Calculated properties

## α-Al2SrO4
r²SCAN, of the electrons alone, at long wavelengths results
index of refraction: 1.660
linear birefringence: 0.010
experimental value: refractive index = 1.663 (at 589 nm, greatest principal value)

## tetragonal CaLiSiPN4 (I-4)
HSE06 results
calculated smallest direct band-gap energy Eg,dir: 6.30 eV

## stishovite (SiO2) (P42/mnm)
r²SCAN results
volume per atom: 7.7 A^3/atom
experimental value: volume = 7.75 Å³/atom (diffraction)

## orthorhombic GaMgSbSe (Pmn21)
PBE results
heat of formation: -0.63 eV atom⁻¹

## rhombohedral NbKO3 (R3)
DD-r²SCANH with spin-orbit coupling results
calculated band-gap energy: 5.70 eV

## orthorhombic ZrCuKS3 (Cmcm)
HSE06 results
calculated smallest direct band-gap energy Eg,dir: 1.51 eV
experimental value: optical gap = 1.4 eV (at an unstated temperature, by diffuse reflectance, on a powder)

## orthorhombic MoWB2 (Amm2)
PBE results
net magnetic moment μ: 0.00 μB per atom

## NaCl-type ZrS
r²SCAN+rVV10 results
crystallographic density Dx: 5.79 g/cc
formation energy ΔEcp relative to the most competing phases: 299 meV per atom
E_coh: 6.14 eV atom⁻¹
density of states at the Fermi energy: 0.65 per eV per atom

## orthorhombic Pd3K2Te4 (Fmmm)
r²SCAN+rVV10 results
net magnetic moment μ: 0.00 μB per atom

## tetragonal Hf3Ba4PoO12 (P4/mbm)
HSE06 results
net magnetic moment μ: 0.00 μB per atom

## hexagonal PbF2 (P-62c)
HSE06 results
calculated band-gap energy: 5.23 eV
experimental value: PbF2 (phase not stated): band gap = 5.8 eV (300 K)

## Li4IrH3 (R-3m)
r²SCAN results
calculated band-gap energy: 0.00 eV

## tetragonal CdO (P42/mnm)
HSE06 results
heat of formation: -1.00 eV atom⁻¹
experimental value: CdO (cubic, Fm-3m): formation enthalpy = -60.86 kcal/mol (298 K)

## tetragonal Hg2GeSe4 (I-4)
r²SCAN results
me*: 0.11 m_e

## hexagonal GeSb2Te4
r²SCAN+rVV10 results
calculated smallest direct band-gap energy Eg,dir: 0.37 eV

## SrCuAl2Si (I4mm)
r²SCAN results
net magnetic moment μ: 0.00 μB per atom

## monoclinic Y8C3I9 (C2/m)
r²SCAN+rVV10, from the Fermi surface results
average Drude plasma frequency: 1.34 eV

## tetragonal MgRbHF2 (P4/mmm)
HSE06 results
calculated band-gap energy: 7.05 eV

## rhombohedral CsGeF3 (R3m)
r²SCAN+rVV10 results
Fröhlich αe: 6.33
hole Fröhlich coupling constant α: 7.22
mean longitudinal optical phonon energy ħω_LO: 25 meV
ε_static (polaron model input): 8.4

## tetragonal Nd3SrON3 (P4/mmm)
r²SCAN results
heat of formation: -1.92 eV atom⁻¹

## Li4RuRhSi3 (Imm2)
r²SCAN results
maximum zone-center phonon frequency without the nonanalytic correction: 442 cm^-1
lowest optical phonon frequency: 111 cm^-1
RMS phonon frequency: 306 cm^-1

## alpha-MoHg2O4
r²SCAN+rVV10 results
heat of formation: -1.40 eV atom⁻¹

## La3InC (Pm-3m)
r²SCAN results
volume per atom: 29.0 A^3/atom

## cubic TiTeSe (F-43m)
r²SCAN results
net magnetic moment μ: 0.00 μB per atom